* Y₈SiSe₃S₄ (R3̄m, No. 166), I atom occupying a Se lattice site (I_Se), 1/6 substitution: PBEsol substitutional energy 2.07 eV
* MgAgCl₃(101̄1) (R3̄, No. 148), 10.7 Å thick film: PBEsol E_surf 0.27 J m⁻²
* Rb5H3Cl2 (C2/m), (100) surface, 6.2 Å film: r2SCAN E_surf 0.32 J m⁻²
* ordered PtS₁.₅Se₀.₅ (P2₁/m, No. 11), sheet, 2 ML: rev-vdW-DF2 electron affinity (EA) 4.98 eV
* Mg5Rh4In (P4/mmm), (110) surface, 4.4 Å film: PBEsol calculated energy band gap 0.00 eV
* Ti2HgBr4 (C2/m), (010) surface, 3.4 Å film: r2SCAN E_surf 0.26 J m⁻²
* Zr₂Ir₆B(111) (Fm3̄m, No. 225), 18.6 Å thick film: HSEsol (remark: doubtful: it includes the strain energy of another functional's geometry) E_surf 2.88 J m⁻²
* TaRh₂Al(100) (I4/mmm, No. 139), 6.1 Å thick film: r2SCAN average nearest-neighbor distance ⟨dNN⟩ 2.635 Å, z_max − z_min of the slab's atomic positions 4.189 Å, shortest interatomic contact 2.568 Å
* ZrS₂I₂, Cl atom occupying an I lattice site (Cl_I) in a sheet, 1/12 substitution: PBEsol electron affinity (EA) 4.61 eV
* TiW₇ (Im3̄m, No. 229), Zr atom occupying a Ti lattice site (Zr_Ti), 1/4 substitution: HSE06 substitutional energy 0.95 eV
* LiVTiSe₄(010) (Cm, No. 8), 3.5 Å thick film: HISS total magnetic moment per atom 0.29 μ_B/atom
* TiVCoAl(110) (F4̄3m, No. 216), 4.2 Å thick film: PBEsol work function Φ 4.29 eV
* Zr6C5O (C2/m): MACE-MPA-0 (machine-learned potential) modulus of rigidity (Hill average) 163.1 GPa, modulus of elasticity (Hill average) 402.2 GPa, ν (Hill average) 0.233, longitudinal acoustic velocity (polycrystalline average) 8.429 km/s, polycrystalline shear wave velocity 4.972 km/s, elastic Debye temperature θD 696.2 K
* CoPtNi₂Al₂(110) (P4mm, No. 99), 4.0 Å thick film: PBEsol+SOC total magnetic moment per atom 0.19 μ_B/atom
* CrHfCN (Cm, No. 8), neutral vacancy on the Cr sublattice (V_Cr), supercell size: 32 atoms: HSE06 (remark: doubtful: the moment doesn't fit the electron count, so bands are partly filled on this k-mesh) calculated electronic gap between occupied and empty levels 0.000 eV, net spin magnetisation per cell 5.5 μB, maximum spin magnetic moment on a single atom 2.743 μB
* Ta₄Mo(100) (I4/m, No. 87), 18.2 Å thick film: HSE06 work function Φ 4.04 eV
* hexagonal CsVCl3 (P63/mmc): r2SCAN+rVV10 (remark: not the ground state) calculated energy band gap 1.62 eV
* Hf₃TiS₃Se₅, sheet: HSE06 electron affinity (EA) 5.12 eV
* PbZrO₃ (lead zirconium oxide) (R3̄, No. 148): r2SCAN+rVV10 (remark: doubtful: it includes the strain energy of another functional's geometry) E_form -2.76 eV atom⁻¹
* MgZr₃O (Pm3̄m, No. 221), B atom occupying an O lattice site (B_O), 1/8 substitution: r2SCAN substitutional energy 4.07 eV
* CuZrF₆ (copper(II) hexafluorozirconate) (C2/m, No. 12): CHGNet 0.3.0+D3(BJ) (machine-learned potential) average volume per atom 15.8 Å³/atom
* cubic potassium cesium antimonide(110), 6.0 Å thick film: HSE06 ionization potential 2.17 eV [measured: CsK2Sb (Fm-3m): ionisation energy = 1.9 eV (film, photoemission threshold)]
* HfVCo₄ (F4̄3m, No. 216), neutral vacancy on the Co sublattice (v_Co), supercell size: 24 atoms: optB86b-vdW electronic DOS in a window of about ±0.4 eV centered on the Fermi energy 1.542 states/eV per atom
* LiSr₂RuO₆ (P2₁/c, No. 14): r2SCAN lattice parameter a 5.555 Å, cell parameter along the b axis 5.507 Å, unit-cell parameter c 9.560 Å